First-principles data

According to rev-vdW-DF2, an ultrathin sheet of HgGeSe2 has a ΔH_f of 0.05 eV atom⁻¹. At the GGA-PBE level, GeSiO4 (space group P21) (remark: doubtful: it includes the strain energy of another functional's geometry) shows a ΔH_f of -2.16 eV atom⁻¹. At the PBE+D3(BJ) level, an ultrathin sheet of Hf2N2IBr shows a ΔH_f of -1.72 eV atom⁻¹. According to GGA-PBE, tetragonal TiSiGe2 (space group P-4m2) ((2+2) SL) has a ΔH_f of 0.28 eV atom⁻¹. At the GGA-PBEsol level, Cd2MgZnTe4 (space group P2221) (2 + 2 superlattice) shows a ΔH_f of -0.49 eV atom⁻¹. At the PET-OMat-S (machine-learned potential) level, Mn2RhCo (space group Fm-3m) shows a ΔH_f of -0.10 eV atom⁻¹. At the GGA-PBE level, Co2NiPtSi4 (space group Pmm2) (1 + 1 superlattice) (remark: doubtful: it includes the strain energy of another functional's geometry) shows a ΔH_f of -0.45 eV atom⁻¹. According to GGA-PBE, hexagonal AlLiPBr (space group P6_3mc) (remark: doubtful: it includes the strain energy of another functional's geometry) has a ΔH_f of -0.23 eV atom⁻¹. At the PBE+D3 level, monoclinic InAlPBr (space group Pm) ((4+4) SL) (remark: doubtful: it includes the strain energy of another functional's geometry) shows a ΔH_f of -0.33 eV atom⁻¹. According to PET-OMat-S (machine-learned potential), rhombohedral PtFeNi6 (space group R-3m) ((2+2) SL) has a ΔH_f of -0.07 eV atom⁻¹. According to r2SCAN meta-GGA, monoclinic Ni2CoFe2 (space group Cm) (remark: doubtful: it includes the strain energy of another functional's geometry) has a ΔH_f of -0.03 eV atom⁻¹. According to SevenNet-l3i5 (machine-learned potential), tetragonal ZnMgSr2F8 (space group P4/mmm) ((2+2) SL) has a ΔH_f of -3.30 eV atom⁻¹. At the r2SCAN meta-GGA level, rhombohedral W3Nb (space group R-3m) shows a ΔH_f of -0.06 eV atom⁻¹. According to r2SCAN meta-GGA, Ni3Sn2BiSb (space group Cm) (1 + 1 superlattice) (remark: doubtful: it includes the strain energy of another functional's geometry) has a ΔH_f of -0.10 eV atom⁻¹. At the GGA-PBE level, tetragonal titanium(II) hydride (remark: doubtful: it includes the strain energy of another functional's geometry) shows a ΔH_f of -0.49 eV atom⁻¹. Measurements on it find a formation enthalpy of -144 kJ/mol, or -0.499 eV per atom (the most negative of five values that differ by 15%). According to r2SCAN meta-GGA, trigonal Sn2KCsP2 (space group P3m1) ((1+1) SL) has a ΔH_f of -0.43 eV atom⁻¹. According to GGA-PBEsol, orthorhombic Cd3STeSe (space group Pmm2) ((2+2) SL) has a ΔH_f of -0.50 eV atom⁻¹. According to GGA-PBEsol, trigonal Au3RbPBr (space group P3m1) has a ΔH_f of -0.29 eV atom⁻¹. At the MACE-MPA-0 (machine-learned potential) level, HfSn3Se4S4 (space group R-3m) (2 + 2 superlattice) shows a ΔH_f of -0.62 eV atom⁻¹. According to WC, trigonal GeNbCSn (space group P3m1) (remark: doubtful: it includes the strain energy of another functional's geometry) has a ΔH_f of 0.62 eV atom⁻¹. At the GGA-PBE level, hexagonal PbGeC2 (space group P6_3mc) shows a ΔH_f of 1.04 eV atom⁻¹. According to PET-OMat-S (machine-learned potential), tetragonal Eu2SeTe (space group P4/mmm) has a ΔH_f of -1.85 eV atom⁻¹. At the SevenNet-l3i5 (machine-learned potential) level, tetragonal Pt3Co3Mo2 (space group P-4m2) shows a ΔH_f of -0.11 eV atom⁻¹. According to r2SCAN meta-GGA, rhombohedral NbTaLiNaO6 (space group R3) ((2+2) SL) (remark: doubtful: it includes the strain energy of another functional's geometry) has a ΔH_f of -2.80 eV atom⁻¹.